Task: estimate the r2SCAN result for LiAl3 [Pm-3m] (on the lattice of RhAl3).
Answer: DOS within ~0.2 eV of EF 0.284 states/eV per atom and average band velocity magnitude at EF 12.34 10⁵ m/s

Q: What does HSE06@PBE give for tetragonal B1 Ge1 Li1 O4 [I-4] (+1.6% biaxial strain in the (001) plane, other dimensions held)?
A: The theoretical Eg is 6.5 eV.

Q: What does EAM (force field) give for trigonal Mo2 Ta1 [P-3m1]?
A: The mean atomic volume is 16 Å^3/atom.

Q: What does PET-MAD-S 1.6 (machine-learned potential) give for LiF (lithium fluoride) (+1% uniaxial strain along [001])?
A: The mean atomic volume is 8 Å^3/atom.
Experimentally, unstrained LiF (Fm-3m) has a volume of 8.17 Å³/atom (diffraction).

Task: estimate the r2SCAN result for trigonal C2 Si1 Zr1 [P3m1] (-3% biaxial strain in the (0001) plane).
Answer: a-axis lattice constant 3.277 Å, unit cell dimension c 5.558 Å, ρ 4.605 g/cm^3, mean nearest-neighbour (NN) spacing 1.944 Å, shortest bond length from Si to its first coordination sphere 1.861 Å and maximum distance from Si to its first-shell neighbors 1.966 Å

Q: What does PBE give for tetragonal Ag1 Mo3 [P4/mmm]?
A: The E_form is 0.4 eV/atom.

Task: estimate the PBE result for Pt3Cd [Pm-3m].
Answer: DOS within ~0.4 eV of EF 0.842 states/eV per atom

Q: What does r2SCAN give for hexagonal C1 Mo1 Nb1 Si1 [P-6m2] (remark: without LO-TO splitting)?
A: The highest Γ-point phonon frequency is 583 cm⁻¹.

Q: What does LDA (VWN) give for orthorhombic BN (boron nitride) [Fmm2]?
A: The theoretical Eg is 3.3 eV.
Experimentally, BN (h-BN, P63/mmc) has a band gap of 5.97 eV (approximate).

Q: What does PBE give for trigonal Al1 In1 N3 Sc1 [P3m1]?
A: The mean atomic volume is 11 Å^3/atom.

Q: What does TPSS give for CsCl-type YMg?
A: The mean atomic volume is 27 Å^3/atom.
In experiments on YMg (Pm-3m), the volume is 27.37 Å³/atom (diffraction).

Task: estimate the PBEsol result for cubic Ag1 Li2 Sn1 [F-43m].
Answer: bulk modulus 56 GPa

Q: What does PBEsol give for tetragonal ordered ZnS0.5Te0.5 [P-4m2] (+3% biaxial strain in the (001) plane)?
A: The mean atomic volume is 24 Å^3/atom.

Q: What does HSE06@PBE give for zinc blende ZnS (-1.5% biaxial strain in the (001) plane)?
A: The theoretical Eg is 3.4 eV.
Measurements on unstrained ZnS (sphalerite, F-43m) find a band gap of 3.6 eV.

Q: What does PBEsol give for YGa2 [P6/mmm] (-2.25% biaxial strain in the (11-20) plane) (remark: doubtful: the average over energy may be far from the value at the Fermi level itself, and can even change the other way)?
A: The DOS within ~0.2 eV of EF is 0.436 states/eV per atom.

Task: estimate the PBE result for monoclinic B4 N1 P3 [Cm].
Answer: effective mass of electrons 0.57 mₑ